{"compound": "PbInClI2", "space_group": "#63", "system": "ultrathin sheet, 3-layer", "method": "N12-SX", "computed min. direct gap [eV]": 3.077}
{"compound": "sodium beryllium phosphide (NaBeP)", "space_group": "#129", "method": "sX-LDA", "computed min. direct gap [eV]": 1.926, "mh* (harmonic average over directions) [m₀]": 0.351}
{"compound": "NbO2", "space_group": "P21/c", "method": "HSE", "computed min. direct gap [eV]": 1.589}
{"compound": "lithium thallium mercury telluride (LiTlHgTe2)", "space_group": "#12", "system": "(0 0 1) facet, 9.1 Å thin film", "method": "HSE", "computed min. direct gap [eV]": 2.027}
{"compound": "double perovskite calcium magnesium tungstate(0 1 0) surface", "system": "11.1 Å thin film", "method": "HISS+SOC", "computed min. direct gap [eV]": 4.303}
{"compound": "ordered Cd0.25Zn0.75S(0 1 0) surface", "space_group": "#8", "system": "7.7 Å thin film", "experiment": "Cd0.25Zn0.75S (alloy, P63mc): band gap = 3.2 eV (film, optical absorption)", "method": "HSE", "computed min. direct gap [eV]": 3.459}
{"compound": "ordered Rb0.2K0.8F", "system": "(110) slab, slab thickness ca. 11 Å, Miller indices {321} in the underlying cubic lattice, Tl substitution at the outermost K positions", "method": "r²SCAN", "computed min. direct gap [eV]": 5.406}
{"compound": "NaCN4H3O", "space_group": "#51", "system": "ultrathin sheet, 1 ML", "method": "HSE06+D3", "computed min. direct gap [eV]": 5.950}
{"compound": "potassium lithium tin telluride (K2Li2SnTe4)", "system": "(110) slab, thickness: approx. 9 Å, indexing: ordered cell, substitution: Se for outermost Te", "method": "N12-SX", "computed min. direct gap [eV]": 2.311}
{"compound": "magnesium cadmium mercury sulfide (MgCd2Hg2S5)", "space_group": "#119", "method": "GGA-PBEsol", "computed min. direct gap [eV]": 0.690}
{"compound": "FrZnI3", "space_group": "Cmc21", "method": "HSEsol", "computed min. direct gap [eV]": 4.044}
{"compound": "CdCl2 (cadmium(II) chloride)", "space_group": "#166", "system": "ultrathin sheet, 1 ML", "experiment": "bulk CdCl2 (R-3m): band gap = 6.4 eV (single crystal, near-normal-incidence reflectance)", "method": "LDA", "computed min. direct gap [eV]": 3.739}
{"compound": "scandium bismuth sulfide (ScBiS3)", "space_group": "#11", "system": "(1 0 0) facet, 12.2 Å thin film", "method": "r²SCAN", "computed min. direct gap [eV]": 1.221}
{"compound": "Ag3AsS4", "space_group": "Pmn21", "system": "(100) surface, 7.7 Å film", "method": "HSE", "computed min. direct gap [eV]": 2.679}
{"compound": "francium potassium chloride (FrKCl2)", "space_group": "#166", "system": "(11-20) facet, 4.7 Å thin film", "method": "r²SCAN", "computed min. direct gap [eV]": 5.153}
{"compound": "CdGeBr4", "space_group": "C2/m", "method": "HSE12s", "computed min. direct gap [eV]": 3.570}
{"compound": "Sr3Al2O6 (tristrontium aluminate)", "space_group": "#139", "experiment": "Sr3Al2O6 (Pa-3): band gap = 6.3 eV", "method": "GGA-PBEsol", "computed min. direct gap [eV]": 2.269}
{"compound": "strontium magnesium arsenide (SrMg2As2)", "space_group": "#164", "method": "LDA", "computed min. direct gap [eV]": 1.409}
{"compound": "yttrium silver tin telluride (YAgSnTe3)", "space_group": "#11", "system": "(0 0 1) facet, 9.4 Å thin film", "method": "LDA", "computed min. direct gap [eV]": 1.219}
{"compound": "magnesium zirconium titanium oxide (MgZrTiO5)", "space_group": "#12", "system": "(1 0 0) facet, 10.0 Å thin film", "method": "GGA-PBEsol", "computed min. direct gap [eV]": 2.700}
{"compound": "MgH2OCl2", "space_group": "Pnma", "system": "(001) surface, 11.3 Å film", "method": "HSE", "computed min. direct gap [eV]": 3.745}
{"compound": "K5H4F(1 0 0) surface", "space_group": "#71", "system": "7.8 Å thin film", "method": "HISS", "computed min. direct gap [eV]": 4.055}
{"compound": "InGaNAs", "space_group": "Cm", "system": "(010) surface, 7.4 Å film", "method": "HSE12s", "computed min. direct gap [eV]": 0.558}
{"compound": "HgAg2SiS3Se(0 1 0) surface", "space_group": "#8", "system": "11.8 Å thin film", "method": "HSE", "computed min. direct gap [eV]": 1.952}
{"compound": "ordered InP0.6As0.4", "space_group": "#5", "experiment": "InP0.6As0.4 (alloy, F-43m): band gap = 0.93 eV (film, 4 K, photoluminescence)", "method": "HSE", "computed min. direct gap [eV]": 0.961, "mh* (harmonic average over directions) [m₀]": 0.136}
{"compound": "SnPbSTe(0 1 0) surface", "space_group": "#11", "system": "8.6 Å thin film", "method": "HSE", "computed min. direct gap [eV]": 1.689}
{"compound": "cesium thallium chloride (Cs2TlCl5)", "space_group": "#107", "method": "GGA-PBEsol", "computed min. direct gap [eV]": 2.368}
{"compound": "In5P4Sb", "system": "(010) film, about 11 Å thick ({110} on the underlying cubic axes)", "method": "HSE", "computed min. direct gap [eV]": 1.140}
{"compound": "Zr2Hf3S8Te2", "space_group": "#8", "system": "ultrathin sheet, 2-layer", "method": "optPBE-vdW", "remark": "doubtful: the gap is so narrow that the bands may be crossed or inverted", "computed min. direct gap [eV]": 0.176}
{"compound": "sodium zirconium selenide (Na2ZrSe3)", "space_group": "#12", "system": "(0 1 0) facet, 12.0 Å thin film", "method": "GGA-PBEsol", "computed min. direct gap [eV]": 1.011}
{"compound": "Sn2Pb2S3Se(1 1 0) surface", "space_group": "#99", "system": "14.7 Å thin film", "method": "GGA-PBEsol", "computed min. direct gap [eV]": 0.318}
{"compound": "Pb3S2Se", "space_group": "P21/m", "method": "LDA", "computed min. direct gap [eV]": 0.275}